{"compound": "CsCl-type AlRh", "system": "-2% [110] uniaxial strain", "method": "DFT-PBEsol", "V/N [Å³/atom]": 13.0}
{"compound": "LiAsSe2", "space_group": "R3m", "method": "DFT (r2SCAN)", "V/N [Å³/atom]": 21.1, "expt.": "LiAsSe2 (Cc): volume 21.74 Å³/atom (100 K, diffraction)"}
{"compound": "LaAuSb", "space_group": "P63mc", "method": "hybrid DFT (HSE06)", "V/N [Å³/atom]": 27.0, "expt.": "LaAuSb (P63/mmc): volume 26.13 Å³/atom (295 K, diffraction)"}
{"compound": "HgTlF6", "space_group": "P-1", "method": "rVV10", "V/N [Å³/atom]": 15.7}